DFT results

formula	symmetry	system	functional	calculated largest gap near E<sub>F</sub> [eV]	calculated energy of the lowest unoccupied state relative to the highest occupied state [eV]	experiment
Zn2PN3	Cmc21	As substituting for N (next to 1 P), 1 in 18	HSE06	2.986	2.986	undoped Zn2PN3 (Cmc21): band gap = 4.2 eV (powder, N K-edge X-ray emission and absorption spectroscopy)
monoclinic ordered Sn<sub>0.25</sub>Ge<sub>0.75</sub>O<sub>2</sub>	P2/m, monoclinic	-	LDA	1.377	1.377	-